Calculated properties

lithium nitridoferrate(II) (Li4FeN2) [Immm, No. 71] was studied in HSE06 hybrid DFT (remark: doubtful: this method may have relaxed the cell to another structure than the given one), where its D(E) averaged from about 0.2 eV below to about 0.2 eV above E_F equals 0.132 states/eV per atom, its degree of spin polarisation around E_F equals 50.80 % and its largest atomic spin magnetic moment equals 2.269 Bohr magnetons.

Within HSE06 hybrid DFT, manganese aluminum (MnAl) [Pm-3m, No. 221] is found to have a D(E) averaged from about 0.2 eV below to about 0.2 eV above E_F of 0.321 states/eV per atom, a degree of spin polarisation around E_F of -56.27 % and a largest atomic spin magnetic moment of 3.900 Bohr magnetons. Measurements on MnAl (τ, P4/mmm) find an ordered moment of 1.94 μB (for Mn).

Within DFT (PBEsol), Fe5Ir [Amm2, No. 38] (+0.75% shear strain between [100] and [001]) (remark: doubtful) is found to have a D(E) averaged from about 0.2 eV below to about 0.2 eV above E_F of 1.095 states/eV per atom, a degree of spin polarisation around E_F of 0.40 %, a largest atomic spin magnetic moment of 1.224 Bohr magnetons, an energy difference ΔE with respect to the unstrained lattice of 0.315 meV atom⁻¹ and a stress in shear of 1.248 GPa.

Y4Al5Zn [Amm2] was studied in DFT-LDA, where its D(E) averaged from about 0.2 eV below to about 0.2 eV above E_F equals 0.820 states/eV per atom.

Within DFT (PBEsol), strontium cobalt tungstate (Sr2CoWO6) [Fm-3m, No. 225] (on the lattice of Ba2CoWO6) is found to have a D(E) averaged from about 0.2 eV below to about 0.2 eV above E_F of 0.463 states/eV per atom, a degree of spin polarisation around E_F of -99.95 % and a largest atomic spin magnetic moment of 2.601 Bohr magnetons. Experiment gives unstrained Sr2CoWO6 (P21/c) an ordered moment of 2.35 μB (powder, for Co, 4 K, neutron diffraction).

Within r2SCAN meta-GGA, delta-AuSn [P63/mmc, No. 194] (+1.5% uniaxial strain along [0001], other dimensions held) is found to have a D(E) averaged from about 0.2 eV below to about 0.2 eV above E_F of 0.322 states/eV per atom and a mean magnitude of the group velocity on the Fermi surface of 11.99 10⁵ m/s.

Hf2In2C [R-3m, No. 166] (+1.5% biaxial strain in the (0001) plane) was studied in DFT (PBEsol), where its D(E) averaged from about 0.2 eV below to about 0.2 eV above E_F equals 0.371 states/eV per atom, its energy difference ΔE with respect to the unstrained lattice equals 6.618 meV atom⁻¹ and its average in-plane normal stress (+ tensile, − compressive) equals 3.639 GPa.

Within r2SCAN meta-GGA, Mg2Pd6B [Fm-3m] (+3% uniaxial strain along [110], other dimensions held) is found to have a D(E) averaged from about 0.2 eV below to about 0.2 eV above E_F of 0.283 states/eV per atom, an energy difference ΔE with respect to the unstrained lattice of 8.650 meV atom⁻¹ and a stress along the uniaxial loading direction (positive for tension) of 6.148 GPa.

Within SOGGA11, Hf3As4 [C2/m] is found to have a D(E) averaged from about 0.2 eV below to about 0.2 eV above E_F of 0.183 states/eV per atom.

Within DFT (PBEsol), U2N2Te [P-3m1, No. 164] is found to have a D(E) averaged from about 0.2 eV below to about 0.2 eV above E_F of 1.884 states/eV per atom, a degree of spin polarisation around E_F of 79.34 %, a shear modulus (VRH average) of 68.68 GPa, an E_Hill of 174.2 GPa, an elastic constant C11 of 224.1 GPa and an elastic constant C12 of 107.0 GPa.

PuSe [Pm-3m] was studied in BLYP, where its D(E) averaged from about 0.2 eV below to about 0.2 eV above E_F equals 1.454 states/eV per atom, its mean magnitude of the group velocity on the Fermi surface equals 1.291 10⁵ m/s, its degree of spin polarisation around E_F equals 93.19 %, its shear modulus (VRH average) equals 24.46 GPa, its E_Hill equals 64.29 GPa and its elastic constant C11 equals 103.7 GPa.

La4RhAg3 [Pmm2] (-2.25% biaxial strain in the (100) plane, other dimensions held) was studied in mBEEF, where its D(E) averaged from about 0.2 eV below to about 0.2 eV above E_F equals 0.787 states/eV per atom.

FeMnO3 [P21/m, No. 11] was studied in PBEsol+SOC, where its D(E) averaged from about 0.2 eV below to about 0.2 eV above E_F equals 0.374 states/eV per atom, its largest atomic spin magnetic moment equals 3.630 Bohr magnetons and its magnitude of the largest atomic orbital magnetic moment equals 0.049 Bohr magnetons.

Within HSE06 hybrid DFT, B1 americium phosphide is found to have a D(E) averaged from about 0.2 eV below to about 0.2 eV above E_F of 0.789 states/eV per atom, a degree of spin polarisation around E_F of 96.98 % and a largest atomic spin magnetic moment of 6.067 Bohr magnetons.

Ti2FeIr2PdAl2 [P-4m2] was studied in DFT-LDA, where its D(E) averaged from about 0.2 eV below to about 0.2 eV above E_F equals 0.538 states/eV per atom, its degree of spin polarisation around E_F equals 16.43 % and its largest atomic spin magnetic moment equals 0.547 Bohr magnetons.

Within r2SCAN+SOC, Ca5Cd [C2/m] is found to have a D(E) averaged from about 0.2 eV below to about 0.2 eV above E_F of 0.977 states/eV per atom.

discandium carbide (Sc2C) [P-3m1, No. 164] (-1.5% biaxial strain in the (0001) plane) was studied in HSE06 hybrid DFT, where its D(E) averaged from about 0.2 eV below to about 0.2 eV above E_F equals 0.504 states/eV per atom, its mean magnitude of the group velocity on the Fermi surface equals 2.742 10⁵ m/s, its energy difference ΔE with respect to the unstrained lattice equals 6.790 meV atom⁻¹ and its average in-plane normal stress (+ tensile, − compressive) equals -4.193 GPa.

Ta5W3 [P4/mmm] (-0.8% uniaxial strain along [001]) was studied in TASK, where its D(E) averaged from about 0.2 eV below to about 0.2 eV above E_F equals 0.835 states/eV per atom.

Pt3PdCo4 [P4mm, No. 99] was studied in HSE06 hybrid DFT, where its D(E) averaged from about 0.2 eV below to about 0.2 eV above E_F equals 0.374 states/eV per atom, its degree of spin polarisation around E_F equals -40.82 % and its largest atomic spin magnetic moment equals 2.378 Bohr magnetons.

TiTa4W5 [P4/mmm] was studied in DFT (PBEsol), where its D(E) averaged from about 0.2 eV below to about 0.2 eV above E_F equals 0.887 states/eV per atom.

Within DFT-LDA, W2TiS2Se4 [P3m1] (-2.4% uniaxial strain along [11-20]) is found to have a D(E) averaged from about 0.2 eV below to about 0.2 eV above E_F of 0.236 states/eV per atom.

Within MS2, AlAuB4 [P6/mmm, No. 191] (on the lattice of MgAuB4) is found to have a D(E) averaged from about 0.2 eV below to about 0.2 eV above E_F of 0.131 states/eV per atom.

Within HSE12s, Co2B [I4/mcm] (remark: doubtful: the cell isn't fully relaxed) is found to have a D(E) averaged from about 0.2 eV below to about 0.2 eV above E_F of 0.225 states/eV per atom, a degree of spin polarisation around E_F of -18.59 % and a largest atomic spin magnetic moment of 2.001 Bohr magnetons. As measured, it has an ordered moment of 0.764 μB (for Co, saturation magnetization).

Within r2SCAN meta-GGA, FeNiAs [P-62m, No. 189] (spins parallel) is found to have a D(E) averaged from about 0.2 eV below to about 0.2 eV above E_F of 0.498 states/eV per atom, a degree of spin polarisation around E_F of -21.24 % and a largest atomic spin magnetic moment of 2.860 Bohr magnetons.

Within DFT-LDA, BaAuRhP2 [I-4m2] is found to have a D(E) averaged from about 0.2 eV below to about 0.2 eV above E_F of 0.796 states/eV per atom.

Within DFT (PBEsol), Sn2Hg3Se2Te3 [C2/m, No. 12] is found to have a D(E) averaged from about 0.2 eV below to about 0.2 eV above E_F of 0.298 states/eV per atom.

Sr4Zn [I4/mmm, No. 139] (+2.4% biaxial strain in the (100) plane) was studied in AM05, where its D(E) averaged from about 0.2 eV below to about 0.2 eV above E_F equals 1.074 states/eV per atom.

CaFe2Si2 [I4/mmm, No. 139] (-1% uniaxial strain along [001]) was studied in SOGGA11, where its D(E) averaged from about 0.2 eV below to about 0.2 eV above E_F equals 1.013 states/eV per atom, its degree of spin polarisation around E_F equals -31.97 %, its largest atomic spin magnetic moment equals 0.509 Bohr magnetons, its MAE (positive for easy axis) equals 0.003 meV atom⁻¹, its MAE per unit volume (positive for easy-axis anisotropy) equals 0.025 MJ/m³ and its orbital part of the moment on the most strongly magnetic element equals 0.013 Bohr magnetons.

HfNbS4 [P2/m] was studied in rVV10, where its D(E) averaged from about 0.2 eV below to about 0.2 eV above E_F equals 0.442 states/eV per atom.

Within r2SCAN+SOC, Sr6IrO [P-31m, No. 162] (+0.8% uniaxial strain along [0001]) is found to have a D(E) averaged from about 0.2 eV below to about 0.2 eV above E_F of 0.643 states/eV per atom, an energy difference ΔE with respect to the unstrained lattice of 0.523 meV atom⁻¹ and a stress along the uniaxial loading direction (positive for tension) of 0.473 GPa.

L12 titanium trialuminide [Pm-3m, No. 221] was studied in r2SCAN meta-GGA, where its D(E) averaged from about 0.2 eV below to about 0.2 eV above E_F equals 0.550 states/eV per atom and its mean magnitude of the group velocity on the Fermi surface equals 5.427 10⁵ m/s.

Rh3Co [Pm-3m, No. 221] was studied in DFT-LDA, where its D(E) averaged from about 0.2 eV below to about 0.2 eV above E_F equals 1.585 states/eV per atom, its mean magnitude of the group velocity on the Fermi surface equals 3.864 10⁵ m/s and its largest atomic spin magnetic moment equals 0.000 Bohr magnetons.